PET-MAD-S 1.6 (machine-learned potential) predicts that La2Ni2In in P4/mbm has a volume of 23 Å³ per atom.

hybrid DFT (HSE06) predicts that the (101) face of Ag2TeI4 in I4/m (11.0 Å film) has a mean distance to the nearest neighbour of 2.823 Å, a distance between the film's outermost nuclei of 9.561 Å and a shortest distance between two atoms of 2.744 Å.

DFT (r2SCAN) gives Sn substituting for As (SnAs) in Ga4P2AsSb in P2221 (1 in 4) a lattice constant a of 5.732 Å, a lattice constant b of 11.43 Å, a lattice constant c of 5.670 Å, a mean distance from the doped site to its 4 nearest neighbours of 2.560 Å and a change in volume per atom of 1.610 %.

HSE12s gives the (100) face of Pd6CuAl2 in Fmmm (8.0 Å film) (remark: doubtful: it includes the strain energy of another functional's geometry) a surface energy of 1.4 J/m².

TASK predicts that Tb2O3 in P-3m1 has a magnetic moment of 2.4 μB per atom.

DFT-LDA gives the (11-20) face of SrIrZn2 in R-3m (10.7 Å film) (remark: doubtful: it includes the strain energy of another functional's geometry) a surface energy of 1.3 J/m².

hybrid DFT (HSE06) predicts that HfSnS2 in R-3m has a density of states within about 0.2 eV of the Fermi level of 0.387 states/eV per atom and a mean Fermi velocity of 8.092 10⁵ m/s.

HSEsol predicts that a sheet of SnBr2 in P-3m1 (1 layer) has a calculated smallest direct gap of 3.382 eV. Experimentally, bulk SnBr2 (Pnma) has a band gap of 3.4 eV (powder, 300 K, diffuse reflectance).

DFT (PBEsol) predicts that the (100) face of Ga2BN2P in Imm2 (4.8 Å film) has an electron affinity of 4.6 eV.

BLYP predicts that the (10-11) face of SrPtO3 in R-3 (9.2 Å film) has an electron affinity of 4.5 eV.

DFT (PBEsol) gives a (110) film of LaCoPdP2 (about 8 Å thick ({100} on the underlying tetragonal axes)) a work function of 4.0 eV.

hybrid DFT (HSE06) predicts that SrBiAsS6 in P312 has a formation energy of -0.3 eV per atom.

hybrid DFT (HSE06) predicts that Ge substituting for Al (GeAl) (11-fold site) in CrPt2Al4 in C2/m (1 in 24) has a density of states within about 0.4 eV of the Fermi level of 0.148 states/eV per atom, a net spin moment of the cell of 0.053 μB and a largest spin moment on one atom of 3.553 μB.

optPBE-vdW predicts that Hg substituting for Cu (HgCu) in Cu2MnGeS4 in I-42m (1 in 8) has a net spin moment of the cell of 19.02 μB and a largest spin moment on one atom of 4.045 μB.

DFT (PBEsol) predicts that LiFePb2O6 in C2/c (remark: not the ground state) has a bulk modulus of 95 GPa.

DFT (r2SCAN) predicts that the (10-10) surface of Ba2SrAu6 in P6/mmm (21.4 Å film) has a density of states within about 0.2 eV of the Fermi level of 0.282 states/eV per atom.

r2SCAN+D3(BJ) gives AsP2S6 in P-31m a bulk modulus of 44 GPa.

DFT-LDA predicts that a neutral Tl interstitial in Tl3SCl in C2/m (30-atom cell, from the pure elements) (remark: doubtful: it includes the strain energy of another functional's geometry) has a formation energy of 0.4 eV.

hybrid DFT (HSE06) gives Na substituting for Ca (NaCa) in Ca2SiS4 (calcium thiosilicate) in Fddd (1 in 8) a substitution energy of 3.7 eV.

r2SCAN+rVV10 gives the (100) face of LuScO3 (lutetium scandate) in Pnma (5.6 Å film) an electron affinity of 2.7 eV.

hybrid DFT (HSE06) gives Al substituting for Si (AlSi) (6-fold site) in SrAu3Si2 in P-1 (1 in 8) a substitution energy of -0.7 eV.

DFT-LDA predicts that P substituting for Se (PSe) (6-fold site) in Ge2Se3 in R-3m (1 in 21) has a density of states within about 0.4 eV of the Fermi level of 0.418 states/eV per atom.

hybrid DFT (HSE06) predicts that Rh substituting for Co (RhCo) in Hf3Co in Cmcm (25% Rh) has a density of states within about 0.4 eV of the Fermi level of 0.814 states/eV per atom.

OFR2 predicts that AgBi2SbTe4 in I4/mmm (remark: doubtful: it includes the strain energy of another functional's geometry) has an energy of mixing from AgSb3Te4 and AgBi3Te4 in the I4/mmm structure of 7.552 meV/atom.